Calculated properties

compound, symmetry, method, remark, result, experiment
triclinic CuWO4, P-1, B3LYP, -, cell volume per atom 11.9 Å³ per atom, volume 11.02 Å³/atom (diffraction)
K2CuIn3Se6, C2/c, DFT (PBEsol), -, theoretical E_gap 0.71 eV, -
KPb2Cl5, P21/c, AM05, it relaxed far from the starting structure, aggregate shear modulus 9.77 GPa; orientation-averaged Young's modulus 24.7 GPa; Poisson coefficient ν in the isotropic approximation 0.264; single-crystal elastic constant C11 35.9 GPa; single-crystal elastic constant C12 10.8 GPa; single-crystal elastic constant C13 15.4 GPa, "shear modulus 11.1 GPa (G55, approximate), Young's modulus 24.9 GPa (E2, approximate)"
Ca₂N, #166, r²SCAN0, -, cell volume per atom 24.1 Å³ per atom, "volume 24.02 Å³/atom (298 K, diffraction)"
zero-dimensional perovskite Cs4PbBr6, R-3c, optB88-vdW, -, cell parameter a 13.634 Å; lattice parameter c 17.271 Å, "a = 13.695, c = 17.303 Å (single crystal, single-crystal X-ray diffraction)"
CdO, #225, AM05, without LO-TO splitting, highest Γ-point phonon frequency 246 cm^-1, "highest zone-centre phonon 262 cm⁻¹ (rocksalt, infrared measurements)"
monoclinic As₂Te₃, -, PBE0, -, aggregate shear modulus 12.5 GPa; orientation-averaged Young's modulus 29.4 GPa; Poisson coefficient ν in the isotropic approximation 0.179; single-crystal elastic constant C11 16.8 GPa; single-crystal elastic constant C12 3.8 GPa; single-crystal elastic constant C13 2.0 GPa, -
monoclinic Al₁₃Fe₄, -, r²SCANh, -, cell volume per atom 14.3 Å³ per atom, -
KEuSiS4, P21, PBE0, -, cell volume per atom 25.9 Å³ per atom, "volume 24.64 Å³/atom (170 K, diffraction)"
TiRu₂Si, #225, r²SCAN0, -, theoretical E_gap 1.49 eV, band gap 0.24 eV (polycrystal)
LiFePO4, Pnma, DFT (PBEsol), in its own antiferromagnetic order, total magnetic moment per atom 0.00 μ_B/atom, "saturation moment per atom 0.6286 μB (orthorhombic olivine, single crystal, in a saturating field, 5 K, pulsed-field magnetization)"
A15 PbNb₃, -, DFT (PBEsol), -, cell parameter a 5.307 Å, a = 5.333 Å (diffraction)
ReCl₃, #166, DFT (PBEsol), it relaxed far from the starting structure, E_f -0.77 eV per atom, "formation enthalpy -263.6 kJ/mol (hexagonal, 298 K)"
PrAs, #225, SCAN, 4f levels left out, theoretical E_gap 0.00 eV, -
MgTe2O5, Pbcn, r²SCAN+rVV10, -, static relative permittivity 14.8, "static permittivity 10.5 (ceramic, at 5.3 GHz)"
double perovskite NbInCa₂O₆, -, BLYP, -, cell parameter a 5.609 Å; unit-cell edge length b 5.817 Å; lattice parameter c 9.845 Å; β 124.88 °, -